Crystal; Space group; Method; K0 [GPa]; expt.
gamma-MgH2; Pbcn; vdW-DF-C09; 48; bulk modulus = 44 GPa (295 K)
LaRhGa4Si2; P4/mmm; HSE; 101; -
PaRu2In; Fm-3m; PET-MAD-S 1.6 (machine-learned potential); 159; -
TiNb6Al; Amm2; MACE-MPA-0 (machine-learned potential); 147; -